First-principles data

| Formula | Symmetry | System | Method | Result | measured |
|---|---|---|---|---|---|
| Zn2NiO4 | P4122 | temperature: 300 | r2SCAN+U | maximum directional κ_L at 300 K from the r2SCAN+U phonon Boltzmann transport equation 15.74 W/m-K; orientation-averaged κ_ph at 300 K with all elements monoisotopic (Boltzmann transport, r2SCAN with a Hubbard U correction) 14.70 W/m-K; 4-phonon to total scattering rate ratio τ_4ph⁻¹/τ_tot⁻¹ for heat-carrying modes (phonon BTE, r2SCAN+U, 300 K) 4.3 %; phonon mean free path at 50% cumulative lattice thermal conductivity at 300 K (BTE, r2SCAN+U) 195.9 nm; a-axis lattice thermal conductivity κ_lat at 300 K (r2SCAN+U, phonon BTE) 13.78 W/m-K; b-axis κ_L at 300 K from the phonon BTE with r2SCAN+U 13.78 W/m-K | - |
| LuY(BO3)2 | P-1 | - | r2SCAN0, of the electrons alone, at long wavelengths | refractive index n 1.725; birefringence magnitude 0.070 | - |
| Ti3Mo4C7 | R-3m | spin-orbit: if heavy | r²SCAN | r2SCAN electron-phonon resistivity at 300 K in the lowest-resistivity direction, including any SOC correction 28.34 μΩ·cm; ratio of worst-direction to best-direction resistivity in r2SCAN, after any SOC correction 2.19; Ziman resistivity ρ_e-ph at T = 77 K (r²SCAN plus SOC correction, if any) 1.75 μΩ·cm; phonon-limited temperature coefficient of resistivity α (300 K) 0.511 % per K; τ_Drude (300 K, r2SCAN, SOC-corrected where applicable) 25.9 fs; Drude plasma energy at the r2SCAN level, with any correction for the spin-orbit interaction 2.34 eV | - |
| simple cubic Bi | - | - | r2SCAN+rVV10 | average volume per atom 33.8 A^3/atom | Bi (R-3m): volume = 35.38 Å³/atom (diffraction) |